{"formula": "Sr2AgGa4Ge3", "sg": "C222", "case": "As substituting for Ge (4-fold site), 1 in 9", "xc": "r2SCAN", "lattice constant a [Å]": 6.526, "lattice constant b [Å]": 6.545, "lattice constant c [Å]": 10.22, "mean distance from the doped site to its 4 nearest neighbours [Å]": 2.716, "change in volume per atom [%]": 0.380}
{"formula": "Bi₂Sb₂S₃", "sg": "#166", "case": "neutral Bi on the Sb site, 28-atom supercell", "xc": "HSE06+D3(BJ)", "calculated gap between filled and empty levels [eV]": 0.021}
{"formula": "wolframite-type InVO₄", "sg": "#13", "case": "Ga at the vanadium position, site fraction 1/4", "xc": "r2SCAN-L", "net spin moment of the cell [μB]": 2, "largest spin moment on one atom [μB]": 0.608}
{"formula": "BaMnP₂S₈(112̄0)", "sg": "#147", "case": "t_film = 8.7 Å", "xc": "r2SCAN+rVV10", "remark": "doubtful: the cell isn't fully relaxed", "ionization potential [eV]": 5.91}
{"formula": "MgC₂", "sg": "#136", "case": "Au at the Mg position, 12.5% Au doping", "xc": "r2SCAN", "net spin moment of the cell [μB]": 1, "largest spin moment on one atom [μB]": 0.361}
{"formula": "TaTiNb₂₂", "sg": "#12", "xc": "PBEsol", "longitudinal speed of sound in a polycrystal [km/s]": 4.976, "transverse speed of sound in a polycrystal [km/s]": 1.881, "elastic Debye temperature [K]": 244.8}
{"formula": "NiAl₂", "case": "slab cut parallel to the (100) plane, approximately 13 Å thick, {111} in cubic notation, with gallium replacing the outermost aluminum", "xc": "LDA", "work function [eV]": 4.73}
{"formula": "La₆Ag₃Au", "sg": "#38", "xc": "PBEsol", "density of states within about 0.4 eV of the Fermi level [states/eV per atom]": 1.101, "shear modulus (Hill average) [GPa]": 19.89, "Young's modulus (Hill average) [GPa]": 51.98, "highest zone-centre vibration of the computed cell [cm⁻¹]": 123.4, "energy of mixing from La3Au2 and La3Ag2 in the I4/mmm structure [meV/atom]": -1.101, "Poisson's ratio (Hill average)": 0.307}
{"formula": "scheelite-type ScVO4", "sg": "I41/a", "case": "(001) surface, 5.3 Å film", "xc": "PET-MAD-S 1.6 (machine-learned potential)", "surface energy [J/m²]": 0.61}
{"formula": "Sn₃Te", "sg": "#123", "case": "S at the Te position, site fraction 1/8", "xc": "PBEsol", "substitution energy [eV]": -0.26}
{"formula": "Y₄Rh₃Pd", "sg": "#123", "xc": "HSE06", "density of states within about 0.4 eV of the Fermi level [states/eV per atom]": 0.437}
{"formula": "Ti2Sn", "sg": "P63/mmc", "observed": "volume = 17.81 Å³/atom (diffraction)", "xc": "PET-OMAD-S (machine-learned potential)", "volume [Å³ per atom]": 17.7}
{"formula": "Zr₃TiN₄(100)", "sg": "#139", "case": "t_film = 4.5 Å", "xc": "HSE06", "remark": "doubtful: it includes the strain energy of another functional's geometry", "surface energy [J/m²]": 1.52}
{"formula": "Ti₅In₂Sb", "sg": "#139", "case": "neutral Sb on the Ti site (next to 4 Sb and 8 Ti), 32-atom supercell", "xc": "r2SCAN", "mean outward shift of the defect site's first shell of neighbours [Å]": 0.036, "largest shift of a host atom [Å]": 0.161}
{"formula": "CaGa₄(100)", "sg": "#139", "case": "t_film = 13.0 Å", "xc": "r2SCAN", "work function [eV]": 3.94}
{"formula": "SrHgO₂", "sg": "#166", "case": "In at the Hg position, site fraction 1/7", "xc": "PBEsol", "net spin moment of the cell [μB]": 0.932, "largest spin moment on one atom [μB]": 0.170}